DFT results

Crystal, Symmetry, Case, Method, Remark, Result, experimental value
Sc2N, No. 186, -, r²SCAN, -, e-ph resistivity at 300 K (I ∥ ab) 35.31 μΩ-cm; c-axis resistivity due to electron-phonon scattering at 300 K 56.67 μΩ-cm; total EPC strength λ 0.318; mean free path of electrons at 300 K 4.322 nm, -
YAuZn2Ge, I4mm, -, r²SCAN, -, e-ph resistivity at 300 K (I ∥ ab) 18.07 μΩ-cm; c-axis resistivity due to electron-phonon scattering at 300 K 38.38 μΩ-cm; total EPC strength λ 0.381; mean free path of electrons at 300 K 8.989 nm, -
Zr4CSb2P, No. 164, -, r²SCAN, -, e-ph resistivity at 300 K (I ∥ ab) 66.21 μΩ-cm; c-axis resistivity due to electron-phonon scattering at 300 K 53.31 μΩ-cm; total EPC strength λ 0.507; mean free path of electrons at 300 K 4.064 nm, -
TaRuAl, No. 107, -, r²SCAN, -, e-ph resistivity at 300 K (I ∥ ab) 35.95 μΩ-cm; c-axis resistivity due to electron-phonon scattering at 300 K 20.33 μΩ-cm; total EPC strength λ 0.204; mean free path of electrons at 300 K 9.305 nm, -
InZrAg, No. 194, lattice fixed to that of MgZrAg, PBEsol, -, e-ph resistivity at 300 K (I ∥ ab) 81.98 μΩ-cm; c-axis resistivity due to electron-phonon scattering at 300 K 14.33 μΩ-cm; total EPC strength λ 0.675; mean free path of electrons at 300 K 3.453 nm, -
Rh3In, I4/mmm, on the lattice of Pd3In, r²SCAN, -, e-ph resistivity at 300 K (I ∥ ab) 54.59 μΩ-cm; c-axis resistivity due to electron-phonon scattering at 300 K 90.08 μΩ-cm; total EPC strength λ 0.308; mean free path of electrons at 300 K 4.440 nm, -
Pd3Pt, I4/mmm, on the lattice of Rh3Pt, PBEsol, -, e-ph resistivity at 300 K (I ∥ ab) 8.366 μΩ-cm; c-axis resistivity due to electron-phonon scattering at 300 K 10.58 μΩ-cm; total EPC strength λ 0.357; mean free path of electrons at 300 K 6.618 nm, -
Nb2Cu, No. 129, -, r²SCAN, -, e-ph resistivity at 300 K (I ∥ ab) 23.45 μΩ-cm; c-axis resistivity due to electron-phonon scattering at 300 K 33.14 μΩ-cm; total EPC strength λ 0.630; mean free path of electrons at 300 K 5.004 nm, -
HfS, No. 194, lattice fixed to that of TiS, PBEsol, -, e-ph resistivity at 300 K (I ∥ ab) 19.57 μΩ-cm; c-axis resistivity due to electron-phonon scattering at 300 K 18.67 μΩ-cm; total EPC strength λ 0.437; mean free path of electrons at 300 K 9.106 nm, -
LaPt3P, No. 99, -, r²SCAN, -, e-ph resistivity at 300 K (I ∥ ab) 50.66 μΩ-cm; c-axis resistivity due to electron-phonon scattering at 300 K 37.97 μΩ-cm; total EPC strength λ 0.598; mean free path of electrons at 300 K 4.049 nm, -
Hf2GaSi3, No. 166, -, r²SCAN, -, e-ph resistivity at 300 K (I ∥ ab) 38.42 μΩ-cm; c-axis resistivity due to electron-phonon scattering at 300 K 46.92 μΩ-cm; total EPC strength λ 1.043; mean free path of electrons at 300 K 2.851 nm, -
MoCo2B2, I4/mmm, -, r²SCAN, -, e-ph resistivity at 300 K (I ∥ ab) 32.13 μΩ-cm; c-axis resistivity due to electron-phonon scattering at 300 K 11.14 μΩ-cm; total EPC strength λ 0.477; mean free path of electrons at 300 K 4.374 nm, -
BaSr4, R-3m, -, PBEsol, doubtful, e-ph resistivity at 300 K (I ∥ ab) 45.61 μΩ-cm; c-axis resistivity due to electron-phonon scattering at 300 K 51.90 μΩ-cm; total EPC strength λ 0.198; mean free path of electrons at 300 K 9.549 nm, -
Y3PtGa3Si2, No. 189, -, r²SCAN, -, e-ph resistivity at 300 K (I ∥ ab) 59.22 μΩ-cm; c-axis resistivity due to electron-phonon scattering at 300 K 72.59 μΩ-cm; total EPC strength λ 0.764; mean free path of electrons at 300 K 4.189 nm, -
Ti3Ru, No. 123, -, PBEsol, -, e-ph resistivity at 300 K (I ∥ ab) 31.78 μΩ-cm; c-axis resistivity due to electron-phonon scattering at 300 K 49.37 μΩ-cm; total EPC strength λ 0.814; mean free path of electrons at 300 K 2.632 nm, -
HfMoN2, P312, -, PBEsol, -, e-ph resistivity at 300 K (I ∥ ab) 58.91 μΩ-cm; c-axis resistivity due to electron-phonon scattering at 300 K 65.40 μΩ-cm; total EPC strength λ 0.600; mean free path of electrons at 300 K 4.171 nm, -
NiAl2, No. 140, -, r²SCAN, -, e-ph resistivity at 300 K (I ∥ ab) 6.625 μΩ-cm; c-axis resistivity due to electron-phonon scattering at 300 K 13.35 μΩ-cm; total EPC strength λ 0.382; mean free path of electrons at 300 K 13.05 nm, -
AuZnAl4, No. 141, -, r²SCAN, -, e-ph resistivity at 300 K (I ∥ ab) 7.397 μΩ-cm; c-axis resistivity due to electron-phonon scattering at 300 K 6.873 μΩ-cm; total EPC strength λ 0.256; mean free path of electrons at 300 K 23.71 nm, -
SrAlPd2Ga, No. 119, -, r²SCAN, -, e-ph resistivity at 300 K (I ∥ ab) 10.74 μΩ-cm; c-axis resistivity due to electron-phonon scattering at 300 K 33.50 μΩ-cm; total EPC strength λ 0.445; mean free path of electrons at 300 K 8.506 nm, -
BaZn2, P6/mmm, -, r²SCAN, -, e-ph resistivity at 300 K (I ∥ ab) 31.71 μΩ-cm; c-axis resistivity due to electron-phonon scattering at 300 K 35.64 μΩ-cm; total EPC strength λ 0.587; mean free path of electrons at 300 K 5.135 nm, -
WGeSi, No. 107, -, r²SCAN, -, e-ph resistivity at 300 K (I ∥ ab) 17.68 μΩ-cm; c-axis resistivity due to electron-phonon scattering at 300 K 11.42 μΩ-cm; total EPC strength λ 0.102; mean free path of electrons at 300 K 34.99 nm, -
Ge3C, No. 160, -, r²SCAN, doubtful, e-ph resistivity at 300 K (I ∥ ab) 44.06 μΩ-cm; c-axis resistivity due to electron-phonon scattering at 300 K 254.7 μΩ-cm; total EPC strength λ 0.219; mean free path of electrons at 300 K 13.67 nm, -
Ni3ZnAl2, P4/mmm, -, r²SCAN, -, e-ph resistivity at 300 K (I ∥ ab) 7.080 μΩ-cm; c-axis resistivity due to electron-phonon scattering at 300 K 7.344 μΩ-cm; total EPC strength λ 0.271; mean free path of electrons at 300 K 14.15 nm, -
BaLaHf2O5, No. 123, -, r²SCAN, -, e-ph resistivity at 300 K (I ∥ ab) 57.53 μΩ-cm; c-axis resistivity due to electron-phonon scattering at 300 K 1547 μΩ-cm; mean free path of electrons at 300 K 6.319 nm, -
Sc4RhPd3, P4/mmm, -, PBEsol, -, e-ph resistivity at 300 K (I ∥ ab) 12.73 μΩ-cm; c-axis resistivity due to electron-phonon scattering at 300 K 12.47 μΩ-cm; total EPC strength λ 0.311; mean free path of electrons at 300 K 8.160 nm, -
RuIrNiAl3, No. 156, lattice fixed to that of RuCoNiAl3, r²SCAN, -, e-ph resistivity at 300 K (I ∥ ab) 7.175 μΩ-cm; c-axis resistivity due to electron-phonon scattering at 300 K 6.730 μΩ-cm; total EPC strength λ 0.206; mean free path of electrons at 300 K 35.45 nm, -
HfV5, No. 164, -, PBEsol, doubtful, e-ph resistivity at 300 K (I ∥ ab) 143.9 μΩ-cm; c-axis resistivity due to electron-phonon scattering at 300 K 97.76 μΩ-cm; total EPC strength λ 2.222; mean free path of electrons at 300 K 0.783 nm, -
Y2MoAl3, No. 166, lattice fixed to that of Sc2MoAl3, r²SCAN, -, e-ph resistivity at 300 K (I ∥ ab) 45.37 μΩ-cm; c-axis resistivity due to electron-phonon scattering at 300 K 47.50 μΩ-cm; total EPC strength λ 0.530; mean free path of electrons at 300 K 4.085 nm, -
CaPd2Ge2, No. 139, -, r²SCAN, -, e-ph resistivity at 300 K (I ∥ ab) 26.83 μΩ-cm; c-axis resistivity due to electron-phonon scattering at 300 K 18.41 μΩ-cm; total EPC strength λ 0.578; mean free path of electrons at 300 K 5.303 nm, "electron–phonon coupling constant 0.51 (by McMillan's formula, inverted McMillan formula from Tc and the Debye temperature)"
Ba2NiCu, No. 160, -, r²SCAN, -, e-ph resistivity at 300 K (I ∥ ab) 47.48 μΩ-cm; c-axis resistivity due to electron-phonon scattering at 300 K 49.66 μΩ-cm; total EPC strength λ 0.457; mean free path of electrons at 300 K 4.409 nm, -
LaSi2Al2, No. 139, -, r²SCAN, -, e-ph resistivity at 300 K (I ∥ ab) 37.46 μΩ-cm; c-axis resistivity due to electron-phonon scattering at 300 K 24.16 μΩ-cm; total EPC strength λ 0.923; mean free path of electrons at 300 K 4.876 nm, -
LaScOs, No. 129, -, r²SCAN, -, e-ph resistivity at 300 K (I ∥ ab) 52.02 μΩ-cm; c-axis resistivity due to electron-phonon scattering at 300 K 36.59 μΩ-cm; total EPC strength λ 0.367; mean free path of electrons at 300 K 4.886 nm, -